Calculated properties

NaMoIn2F6 [No. 123], P4/mmm ordered phase, 33% dissimilar pairs; HSE06; mass per unit volume 4.721 g/cm^3; mean nearest-neighbor separation 2.217 Å
Ba5Mn5O13 [No. 83]; r2SCAN; mass per unit volume 6.183 g/cm^3; mean nearest-neighbor separation 2.116 Å; unit-cell edge length a 8.984 Å; unit cell dimension c 3.891 Å; d_avg (Ba site to first-shell neighbours) 2.885 Å
Au3Ag6Sn2Bi [No. 156]; r2SCAN; mass per unit volume 11.74 g/cm^3; mean nearest-neighbor separation 2.845 Å; unit-cell edge length a 4.800 Å; unit cell dimension c 11.94 Å; d_avg (Au site to first-shell neighbours) 3.096 Å
Zr6CBi [R-3]; r2SCAN; mass per unit volume 7.445 g/cm^3; mean nearest-neighbor separation 2.381 Å; unit-cell edge length a 8.791 Å; unit cell dimension c 7.682 Å; average Bi-site bond length (12 nearest neighbors) 3.237 Å
Al2Ni [No. 140]; r2SCAN; mass per unit volume 4.601 g/cm^3; mean nearest-neighbor separation 2.452 Å; unit-cell edge length a 5.792 Å; unit cell dimension c 4.847 Å; average Ni-site bond length (10 nearest neighbors) 2.457 Å
Ag5GaAs [P4/mmm]; r2SCAN; mass per unit volume 8.798 g/cm^3; mean nearest-neighbor separation 2.736 Å; unit-cell edge length a 4.329 Å; unit cell dimension c 6.889 Å; d_avg (Ag site to first-shell neighbours) 2.903 Å
VS2 [Fd-3m]; r2SCAN; mass per unit volume 3.587 g/cm^3; mean nearest-neighbor separation 2.370 Å; unit-cell edge length a 9.481 Å; average V-site bond length (6 nearest neighbors) 2.370 Å
Pt5PdS12 [C2/m]; r2SCAN+D3(BJ); mass per unit volume 7.091 g/cm^3; mean nearest-neighbor separation 2.384 Å; unit-cell edge length a 6.120 Å; b 10.60 Å; unit cell dimension c 10.78 Å; conventional unit cell angle β 100.9 deg
ReFeRhGe [No. 216]; PBEsol; mass per unit volume 12.94 g/cm^3; mean nearest-neighbor separation 2.591 Å; unit-cell edge length a 5.984 Å; average Re-site bond length (8 nearest neighbors) 2.591 Å
cubic perovskite cadmium titanate; r2SCAN; mass per unit volume 6.056 g/cm^3; mean nearest-neighbor separation 2.085 Å; unit-cell edge length a 3.851 Å; shortest distance between cadmium and a neighbouring atom 2.723 Å; vs experiment: a = 3.75 Å (diffraction); CdTiO3 (perovskite, Pnma): density 6.32 g/cm³
NaKMg2BiSb [Aem2]; HSE06; mass per unit volume 3.972 g/cm^3; mean nearest-neighbor separation 3.111 Å; unit-cell edge length a 9.526 Å; b 9.524 Å; unit cell dimension c 16.27 Å; d_avg (Na site to first-shell neighbours) 3.695 Å
Sr2RuAlO6 [No. 225], biaxially strained by +2% in the (001) plane; HSE06 (remark: not the ground state); mass per unit volume 5.696 g/cm^3; mean nearest-neighbor separation 2.080 Å; min. Al–1NN distance 1.864 Å; first-shell Al bond distance (max.) 1.962 Å; lattice strain perpendicular to the (001) planes -1.448 %
C18H10F2N2O4 [No. 14]; rVV10; mass per unit volume 1.689 g/cm^3; mean nearest-neighbor separation 1.185 Å; unit-cell edge length a 12.01 Å; b 3.691 Å; unit cell dimension c 17.88 Å; conventional unit cell angle β 117.8 deg
Zr3AlTe [No. 63]; r2SCAN; mass per unit volume 5.803 g/cm^3; mean nearest-neighbor separation 2.851 Å; unit-cell edge length a 4.112 Å; b 13.48 Å; unit cell dimension c 8.844 Å; average Te-site bond length (6 nearest neighbors) 2.972 Å
CdTiWO6 [No. 163]; r2SCAN; mass per unit volume 6.666 g/cm^3; mean nearest-neighbor separation 1.972 Å; unit-cell edge length a 5.136 Å; unit cell dimension c 9.600 Å; average W-site bond length (6 nearest neighbors) 1.924 Å
GePt2S4Se2 [P3m1]; r2SCAN+rVV10; mass per unit volume 6.815 g/cm^3; mean nearest-neighbor separation 2.437 Å; unit-cell edge length a 3.565 Å; unit cell dimension c 16.58 Å; average Ge-site bond length (6 nearest neighbors) 2.503 Å